* I, 2D sheet: GGA-PBE mean distance to the nearest neighbour 3.233 Å, height between the outermost atoms 5.214 Å, lattice constant a 4.393 Å, mean distance from the I site to its 3 nearest neighbours 3.233 Å
* GeSi<sub>2</sub>N<sub>4</sub> (space group P2<sub>1</sub>/m), -3% biaxial strain in the (001) plane, other dimensions held: GGA-PBEsol mean distance to the nearest neighbour 1.725 Å, shortest distance from Si to its first shell of neighbours 1.708 Å, longest distance from Si to its first shell of neighbours 1.721 Å
* Ga<sub>4</sub>TeSe<sub>3</sub> (space group P3m1), +2.4% biaxial strain in the (0001) plane, other dimensions held: PBE+D3(BJ) mean distance to the nearest neighbour 2.506 Å, shortest distance from Ga to its first shell of neighbours 2.448 Å, longest distance from Ga to its first shell of neighbours 2.643 Å
* LaLuTa<sub>2</sub>O<sub>8</sub> (space group C2), +2% biaxial strain in the (001) plane, other dimensions held: GGA-PBE mean distance to the nearest neighbour 1.989 Å, shortest distance from O to its first shell of neighbours 1.878 Å, longest distance from O to its first shell of neighbours 1.957 Å
* Fe<sub>2</sub>Co<sub>2</sub>PdNi<sub>3</sub> (space group Pmm2), +3% shear strain between [100] and [010]: GGA-PBEsol mean distance to the nearest neighbour 2.457 Å, shortest distance from Fe to its first shell of neighbours 2.436 Å, longest distance from Fe to its first shell of neighbours 2.579 Å
* B2 ScRu, -3.6% uniaxial strain along [001], other dimensions held: GGA-PBE mean distance to the nearest neighbour 2.746 Å, shortest distance from Ru to its first shell of neighbours 2.746 Å, longest distance from Ru to its first shell of neighbours 2.746 Å
* IrNiGeSi (space group Pm), on the lattice of CoNiGeSi: GGA-PBEsol mean distance to the nearest neighbour 2.281 Å, mean distance from the Ir site to its 10 nearest neighbours 2.534 Å
* Zn<sub>2</sub>SeTe (space group P2), +2.4% biaxial strain in the (100) plane, other dimensions held: GGA-PBEsol mean distance to the nearest neighbour 2.556 Å, shortest distance from Te to its first shell of neighbours 2.652 Å, longest distance from Te to its first shell of neighbours 2.715 Å
* HgSnCO (space group R3m), +5.4% shear strain between [1-100] and [0001]: GGA-PBE mean distance to the nearest neighbour 2.105 Å, shortest distance from Hg to its first shell of neighbours 2.178 Å
* ZrHfO<sub>4</sub> (space group P-4m2), +2% biaxial strain in the (001) plane, other dimensions held: GGA-PBE mean distance to the nearest neighbour 2.093 Å, shortest distance from Zr to its first shell of neighbours 2.096 Å, longest distance from Zr to its first shell of neighbours 2.096 Å
* PbSi<sub>2</sub> (space group C2/m), on the lattice of SnSi2: GGA-PBE mean distance to the nearest neighbour 2.423 Å, mean distance from the Pb site to its 4 nearest neighbours 2.709 Å
* Bi<sub>2</sub>FeAlO<sub>6</sub> (space group R3), +3.38% shear strain between [0001] and [11-20]: GGA-PBEsol mean distance to the nearest neighbour 1.989 Å, shortest distance from Bi to its first shell of neighbours 2.287 Å, longest distance from Bi to its first shell of neighbours 2.512 Å
* Hf<sub>2</sub>Ti<sub>2</sub>C<sub>3</sub>N (space group R-3m), +3% uniaxial strain along [0001], other dimensions held: GGA-PBE mean distance to the nearest neighbour 2.242 Å, shortest distance from Hf to its first shell of neighbours 2.241 Å, longest distance from Hf to its first shell of neighbours 2.331 Å
* CaLaBi<sub>2</sub>O<sub>6</sub> (space group Fm-3m), on the lattice of CaLaTi2O6: GGA-PBE mean distance to the nearest neighbour 2.122 Å, mean distance from the Bi site to its 6 nearest neighbours 1.960 Å
* AuB<sub>3</sub>As<sub>3</sub> (space group Pm), on the lattice of AuB3P3: GGA-PBE mean distance to the nearest neighbour 1.810 Å, mean distance from the As site to its 3 nearest neighbours 2.039 Å
* GeSc<sub>2</sub>SeTe<sub>3</sub>, 2D sheet: rVV10 mean distance to the nearest neighbour 2.828 Å, height between the outermost atoms 11.05 Å, lattice constant a 4.074 Å, mean distance from the Sc site to its 6 nearest neighbours 2.948 Å
* Pd<sub>2</sub>Cu<sub>3</sub> (space group P4/mmm), +1.12% shear strain between [110] and [001]: DFT-LDA mean distance to the nearest neighbour 2.494 Å, shortest distance from Pd to its first shell of neighbours 2.525 Å, longest distance from Pd to its first shell of neighbours 2.939 Å
* Al<sub>4</sub>Se<sub>3</sub>S (space group P3m1), on the lattice of Ga4Se3S: PBE+D3(BJ) mean distance to the nearest neighbour 2.432 Å, mean distance from the Al site to its 4 nearest neighbours 2.464 Å
* W<sub>2</sub>MoReS<sub>8</sub> (space group P-6m2), +3% shear strain between [1-100] and [11-20]: r²SCAN+D3(BJ) mean distance to the nearest neighbour 2.389 Å, shortest distance from Mo to its first shell of neighbours 2.391 Å, longest distance from Mo to its first shell of neighbours 2.415 Å
* Sc<sub>4</sub>InN<sub>5</sub> (space group C2/m), -1.5% uniaxial strain along [010], other dimensions held: GGA-PBEsol mean distance to the nearest neighbour 2.200 Å, shortest distance from In to its first shell of neighbours 2.292 Å, longest distance from In to its first shell of neighbours 2.314 Å
* HfReS<sub>3</sub>Se (space group P3m1), +4.5% shear strain between [1-100] and [0001]: PBE+D3(BJ) mean distance to the nearest neighbour 2.482 Å, shortest distance from Hf to its first shell of neighbours 2.501 Å, longest distance from Hf to its first shell of neighbours 2.650 Å
* In<sub>2</sub>GaAs<sub>3</sub> (space group P3m1), +4.5% biaxial strain in the (0001) plane, other dimensions held: GGA-PBEsol mean distance to the nearest neighbour 2.606 Å, shortest distance from In to its first shell of neighbours 2.671 Å, longest distance from In to its first shell of neighbours 2.687 Å
* TaCo<sub>7</sub> (space group P4/mmm), on the lattice of MnCo7: GGA-PBEsol mean distance to the nearest neighbour 2.388 Å, mean distance from the Ta site to its 12 nearest neighbours 2.493 Å
* ZrTi<sub>7</sub>N<sub>8</sub> (space group P2/m), +3.6% uniaxial strain along [001], other dimensions held: GGA-PBEsol mean distance to the nearest neighbour 2.118 Å, shortest distance from N to its first shell of neighbours 2.084 Å, longest distance from N to its first shell of neighbours 2.236 Å
* Ni3InN (space group Pm-3m): GGA-PBEsol mean distance to the nearest neighbour 2.068 Å, lattice constant a 3.819 Å, mean distance from the Ni site to its 2 nearest neighbours 1.910 Å; vs observed: a = 3.845 Å (powder diffraction)
* TiN (space group Fm-3m), on the lattice of TiC: GGA-PBEsol mean distance to the nearest neighbour 2.146 Å, mean distance from the N site to its 6 nearest neighbours 2.146 Å
* Sc<sub>3</sub>TiN<sub>4</sub> (space group Pm-3m), +1.5% biaxial strain in the (110) plane, other dimensions held: GGA-PBE mean distance to the nearest neighbour 2.238 Å, shortest distance from Sc to its first shell of neighbours 2.238 Å, longest distance from Sc to its first shell of neighbours 2.255 Å
* wurtzite BP (space group P6<sub>3</sub>mc), +1% biaxial strain in the (0001) plane, other dimensions held: r²SCAN mean distance to the nearest neighbour 1.973 Å, shortest distance from P to its first shell of neighbours 1.973 Å, longest distance from P to its first shell of neighbours 1.983 Å
* HfSeTe, 2D sheet, +1.2% biaxial strain in its plane: GGA-PBE mean distance to the nearest neighbour 2.764 Å, height between the outermost atoms 3.296 Å, shortest distance from Se to its first shell of neighbours 2.690 Å, longest distance from Se to its first shell of neighbours 2.690 Å
* Ga<sub>2</sub>PAs (space group Cm), +3.6% biaxial strain in the (010) plane, other dimensions held: GGA-PBEsol mean distance to the nearest neighbour 2.413 Å, shortest distance from P to its first shell of neighbours 2.387 Å, longest distance from P to its first shell of neighbours 2.453 Å
* GeSb<sub>2</sub>Te<sub>4</sub>, 2D sheet, -1% uniaxial strain in its plane, at right angles to a shortest lattice vector: r²SCAN mean distance to the nearest neighbour 2.960 Å, height between the outermost atoms 11.16 Å, shortest distance from Te to its first shell of neighbours 2.801 Å, longest distance from Te to its first shell of neighbours 3.323 Å, transverse strain in the plane 0.293 %
* Ta2ZrCN2 (space group Cm), on the lattice of Ta2NbCN2: GGA-PBE mean distance to the nearest neighbour 2.090 Å, mean distance from the Zr site to its 6 nearest neighbours 2.235 Å